First-principles data

Formula, Symmetry, System, observed, Functional, Remark, Result
cubic intermetallic CaLaAuSn, "F-43m, No. 216", "point defect Sb_Sn, substituted fraction x = 1/8", -, PBEsol+D3, doubtful: it includes the strain energy of another functional's geometry, ΔE_sub -0.72 eV
rhombohedral calcium hafnium oxide (CaHfO3), "R-3, No. 148", "(11-20) face, t_film = 5.5 Å", -, HSE, -, average nearest-neighbor distance 2.039 angstrom; separation of the film's two opposite outermost atomic planes 4.629 angstrom; shortest interatomic distance 1.961 angstrom
LaPd5Ge2, C2/m, -, -, r²SCAN, -, theoretical density 9.559 g cm⁻³; average nearest-neighbor distance 2.532 angstrom; average bond length from La to its 12 closest atoms 3.278 angstrom
monoclinic Ag2Mo3O16Te3, "C2, No. 5", -, band gap 2.85 eV, GW (G0W0@r2SCAN), -, theoretical largest spacing between adjacent energy levels near the Fermi level 3.516 eV; theoretical E_gap (HOMO-LUMO) 3.516 eV
monoclinic ordered Ge0.875Si0.125, "P21/m, No. 11", -, -, HSE, -, theoretical largest spacing between adjacent energy levels near the Fermi level 0.505 eV; theoretical E_gap (HOMO-LUMO) 0.505 eV
MgHg2Zn2Te5, I-4m2, "(100) surface, 6.7 Å film", -, HSEsol, -, CBM depth below vacuum 3.81 eV
orthorhombic intermetallic RuSnPb, "Ima2, No. 46", -, -, DFT-LDA, -, DOS near EF (about ±0.4 eV) 0.782 states/eV per atom
cubic manganese rhodium cobalt germanide (MnRhCoGe), "F-43m, No. 216", -, -, PET-OMat-S (machine-learned potential), -, ΔEf -0.32 eV per atom
cubic C6Cs2FeMgN6, "Fm-3m, No. 225", -, -, HSE, -, a-axis lattice constant 10.43 angstrom
K2Ir2TeSe3, Cm, -, -, HLE17, -, hole conductivity effective mass (directional harmonic mean) 1.149 m_e
trigonal BrCa2H3, "P-3m1, No. 164", "point defect V_Br^{×}, supercell of 54 atoms", -, GGA-PBEsol, doubtful, theoretical largest spacing between adjacent energy levels near the Fermi level 0.628 eV
Sr3As2, Immm, "(010) surface, 11.9 Å film", -, rev-vdW-DF2, doubtful: it includes the strain energy of another functional's geometry, specific surface energy 0.48 J m-2
Ca2CuFeO3S, P4/nmm, "(100) surface, 7.5 Å film", -, GGA-PBEsol, -, DOS near EF (about ±0.2 eV) 0.275 states/eV per atom; spin polarisation in the vicinity of the Fermi level -49.94 %; maximum local spin moment 3.493 Bohr magnetons
monoclinic indium telluride (In2Te5), "C2/m, No. 12", -, "In2Te5 (phase not stated): formation enthalpy -191.7 kJ/mol, or -0.2838 eV/atom", DFT-LDA, doubtful: it includes the strain energy of another functional's geometry, ΔEf -0.16 eV per atom
tetragonal intermetallic HfVGa, "I4/mmm, No. 139", "point defect W_V, substituted fraction x = 1/10", -, HSE, -, DOS near EF (about ±0.4 eV) 0.595 states/eV per atom
trigonal Ge, "P-3m1, No. 164", -, -, HSE, -, theoretical largest spacing between adjacent energy levels near the Fermi level 0.374 eV; theoretical E_gap (HOMO-LUMO) 0.374 eV
LiSbS, P21/m, -, -, r2SCAN+D4+SOC, doubtful: it includes the strain energy of another functional's geometry, ΔEf -0.87 eV per atom
(11-20) rhombohedral intermetallic W4Mo3 surface, "R3m, No. 160", t_film = 8.9 Å, -, GGA-PBEsol, -, WF 4.84 eV
HfSeTe, -, "point defect V_Hf^{×} (next to 3 Se and 3 Te) in a sheet, supercell of 27 atoms", -, r2SCAN+D3(BJ), doubtful, WF 5.60 eV
tetragonal mercury zinc sulfide (Hg3Zn4S7), "I-4m2, No. 119", "point defect Hg_Zn^{×} (site 2 of 2), supercell of 28 atoms", -, DFT-LDA, -, theoretical largest spacing between adjacent energy levels near the Fermi level 0.570 eV; theoretical E_gap (HOMO-LUMO) 0.570 eV
intermetallic BaAuSn, -, "(11-20) slab, ~12 Å thick, outermost Sn replaced by Pb", -, HSE, -, theoretical bandgap 0.00 eV
Rh4As4TeSe3, R3, -, -, GGA-PBEsol, doubtful, ε(0) 28.1
tetragonal intermetallic AuAl, "I4/mcm, No. 140", "point defect Zn_Al, substituted fraction x = 1/16", -, r²SCAN, -, a-axis lattice constant 8.754 angstrom; unit-cell edge length c 4.782 angstrom; mean dopant–neighbour distance over the 6 closest atoms 2.632 angstrom; volume change per atom -0.003 %
(110) gamma-FeSi2 surface, -, t_film = 3.8 Å, "FeSi2 (Cmce): work function 4.7 eV (film, ultraviolet photoelectron spectroscopy)", TM, -, WF 4.72 eV